formula  space group  system  method  remark  result  experimental value
MgVO2  R-3m  -  r2SCAN  -  maximum magnetic moment on an individual atom 2.09 μ_B; net magnetization 0.00 T; min(E_non-FM) − EFM -343 meV per magnetic atom  -
RbNdS2  R-3m  -  r2SCAN+rVV10  4f moments left out  net magnetization 0.00 Bohr magnetons per atom  -
TiNi2ZnSb2  P-4m2  -  PBE  -  net magnetization 0.00 Bohr magnetons per atom  -
MgMnSbF7  P1  -  r2SCAN+rVV10  -  mean atomic volume 12.8 Å^3/atom  -
LiMnO3  C2/m  -  r2SCAN+U  -  mean atomic volume 10.1 Å^3/atom  -
Dy3TiBi5  P63/mcm  -  r2SCAN+rVV10  4f moments left out  net magnetization 0.00 Bohr magnetons per atom  -
CuBrCl5  P-1  -  PBE  -  maximum magnetic moment on an individual atom 0.43 μ_B; net magnetization 0.00 T; min(E_non-FM) − EFM -3 meV per magnetic atom  -
TiGa  I41/amd  -  r2SCAN  -  calculated density 5.99 g cm⁻³; energy above the convex hull of competing phases 48 meV per atom; E_coh 4.24 eV per atom; DOS at EF 0.65 per eV per atom  -
K2AgCuO4  Immm  -  r2SCAN  -  formation enthalpy -0.94 eV per atom  -
ZnNi3O4  Pm-3m  -  HSE06  -  calculated smallest direct gap 3.70 eV  -
CsIn3As2Se2  I-4m2  -  r2SCAN+rVV10  -  calculated density 5.34 g cm⁻³; energy above the convex hull of competing phases 26 meV per atom; E_coh 3.26 eV per atom  -
Ce2Rh3Si5  Ibam  -  PBEsol  -  log10 of the Kondo temperature TK in K 3.4; Ce 4f⁰ weight in the Kondo model 32 %; mean hybridisation ⟨Δ_4f⟩ from −3 to 0 eV relative to EF 123 meV  -
PbU2O4Cl4  C2/m  -  r2SCAN+rVV10  -  maximum magnetic moment on an individual atom 0.88 μ_B; net magnetization 0.00 T; min(E_non-FM) − EFM -13 meV per magnetic atom  -
RaCuSi2O6  P4/mmm  -  r2SCAN+rVV10  -  calculated smallest direct gap 1.99 eV  -
In2Al3P5  I-4m2  -  r2SCAN+rVV10  -  formation enthalpy -0.56 eV per atom  -
Co4Cr16O39  Pmm2  -  r2SCAN+U  the magnetic order is undecided  maximum magnetic moment on an individual atom 1.98 μ_B; net magnetization 0.58 T; absolute spin polarisation at the Fermi level 100 %; min(E_non-FM) − EFM -11 meV per magnetic atom  -
CaBr2  P21/c  -  r2SCAN+rVV10  -  mean atomic volume 29.4 Å^3/atom  CaBr2 (Pnnm): volume = 32.74 Å³/atom (diffraction)
NaB2F7  C2  -  r2SCAN  -  formation enthalpy -3.11 eV per atom  -
SnWO4 (tin tungstate)  I41/amd  -  r2SCAN  -  net magnetization 0.00 Bohr magnetons per atom  -
Na2CdO2  Iba2  -  r2SCAN  -  net magnetization 0.00 Bohr magnetons per atom  -
Ag3Co2F7  Imm2  -  r2SCAN+U  -  net magnetization 0.00 Bohr magnetons per atom  -
Zr3Bi  Pm-3m  -  r2SCAN  -  net magnetization 0.12 Bohr magnetons per atom  -
YCrS3  Pnma  -  r2SCAN+rVV10  -  maximum magnetic moment on an individual atom 2.68 μ_B; net magnetization 0.00 T; min(E_non-FM) − EFM -0.7 meV per magnetic atom  -
HfIn  P4/mmm  no spin  r2SCAN  -  mean atomic volume 21.3 Å^3/atom  -
Mn5O9  C2/m  double counting: following, kelvin: 600  PBEsol+DMFT at 600 K, paramagnetic  -  paramagnetic DFT+DMFT gap 0.7 eV; largest screened local moment along one axis from paramagnetic DMFT 3.8 μ_B; max. local √⟨m_z²⟩ (DMFT) 3.93 μ_B  -
SiS2  R3  -  HSE06+D3  -  net magnetization 0.00 Bohr magnetons per atom  -
TlI-type thallium bromide  -  -  HSE06  -  calculated smallest direct gap 2.63 eV  TlBr (Pm-3m): smallest direct gap = 3.05 eV (optical)
MnCN2  Fdd2  -  r2SCAN  -  maximum magnetic moment on an individual atom 3.93 μ_B; net magnetization 0.00 T; min(E_non-FM) − EFM -113 meV per magnetic atom  -
CaReB4  Cmmm  -  PBE  -  net magnetization 0.00 Bohr magnetons per atom  -
CaAlTaO5  C2/c  -  r2SCANh  -  formation enthalpy -3.34 eV per atom  -
Cr2TiO4  Fd-3m  -  r2SCAN+U  -  formation enthalpy -2.41 eV per atom  -
Rb2FeCl4  I4/mmm  -  r2SCAN+U  -  mean atomic volume 28.9 Å^3/atom  -